DFT results

r²SCAN+U gives NaBe2CrO4 (R-3m, #166) a magnetic moment of 0.00 μB per atom.

r²SCAN+rVV10 predicts that Tl3ErBr6 (C2, #5) has a volume of 37.6 Å³ per atom.

r2SCAN meta-GGA predicts that K2NaIF2 (P4/mmm, #123) has a density of 3.18 g/cm³ and an energy above competing phases of 23 meV/atom.

r²SCAN+U predicts that SrCaFe2O5 (C2) has a density of 4.53 g/cm³.

BEEF-vdW against the same structure predicts that λ-manganese dioxide (compare: structure) has an energy in BEEF-vdW above the lower structure in its try's report of 46 meV per atom.

DFT (PBE) predicts that Cs2OsO2Cl4 (C2/m) has a formation energy of -1.35 eV per atom.

r²SCAN+U predicts that NiFe2TiO6 (R3, #146) has a magnetic moment of 0.20 μB per atom.

Experiment gives Rb2S (Fm-3m) a volume of 37.31 Å³/atom (diffraction). r2SCAN meta-GGA predicts that Rb2S (rubidium sulfide) (Pnma, #62) has a volume of 35.2 Å³ per atom.

r2SCAN meta-GGA predicts that CuVS2 (P63mc, #186) has a volume of 15.3 Å³ per atom.

r2SCAN meta-GGA predicts that Cu2CdHfTe4 (P-42m, #111) has a calculated least direct gap of 1.79 eV.

r2SCAN meta-GGA predicts that BaTi4O9 (Pmmn) (remark: the crystal is unstable) has an energy given off on taking up solid Si of 1.14 eV per Si atom.

r2SCAN meta-GGA predicts that LuNi2O4 (I41/a) has a largest atomic moment of 0.48 μB, a magnetisation of 0.16 T, a size of the spin polarisation at Fermi level of 100 % and a lead of parallel spins over the best other order of 1 meV per magnetic atom.

r²SCAN+rVV10 predicts that Cs2HgMnCl6 (Fm-3m, #225) has a formation energy of -1.76 eV per atom.

r²SCANh predicts that MgTiO2 (Cm) (no spin) has a volume of 9.5 Å³ per atom.

r²SCAN+rVV10 predicts that TiV2Cl6 (C2/c, #15) has a volume of 21.1 Å³ per atom.

HSE06 hybrid DFT gives Cs4Au2SbP (Amm2) a calculated band gap of 1.55 eV.